formula & symmetry & case & functional & remark & result & experiment \\
\hline
Pt$_2$SSe$_3$ & #8 & at 4 GPa & LDA & - & N(E) within ~0.2 eV of E$_F$ 0.232 states/eV per atom & - \\
scandium ruthenium rhodium boride (ScRu$_2$RhB$_2$) & #65 & - & revTPSS & - & N(E) within ~0.2 eV of E$_F$ 0.557 states/eV per atom & - \\
NbRh$_5$ intermetallic & #65 & +2.4% (001) biaxial strain, out-of-plane dimension fixed & MS1 & - & N(E) within ~0.2 eV of E$_F$ 0.742 states/eV per atom & - \\
InGa$_4$As$_2$Sb$_3$ & #160 & -1.5% [0001] uniaxial strain & MS-PBEl & - & N(E) within ~0.2 eV of E$_F$ 0.035 states/eV per atom & - \\
hafnium titanium niobium germanide (HfTiNbGe) & #99 & lattice fixed to that of HfTiNbSn & PBEsol & - & N(E) within ~0.2 eV of E$_F$ 0.814 states/eV per atom; Fermi-surface average of v$_F$ 3.120 10⁵ m/s & - \\
Mn$_5$Fe intermetallic & #189 & shear strain of +3.38% between the [11-20] and [1-100] directions & LAK & - & N(E) within ~0.2 eV of E$_F$ 1.185 states/eV per atom & - \\
CuMnAs & P4/nmm & -2% biaxial strain in the (001) plane & MS-B86bl & not the ground state & N(E) within ~0.2 eV of E$_F$ 0.557 states/eV per atom; electron spin polarization in an energy window around E$_F$ -14.48 %; largest local magnetic moment (spin contribution) 3.210 Bohr magnetons & CuMnAs (tetragonal Cu2Sb type, P4/nmm): ordered moment 3.6 μB (film, for Mn, 300 K, neutron diffraction) \\
titanium niobium nitride (TiNb$_2$N) & #129 & - & PBEsol & - & N(E) within ~0.2 eV of E$_F$ 0.732 states/eV per atom & - \\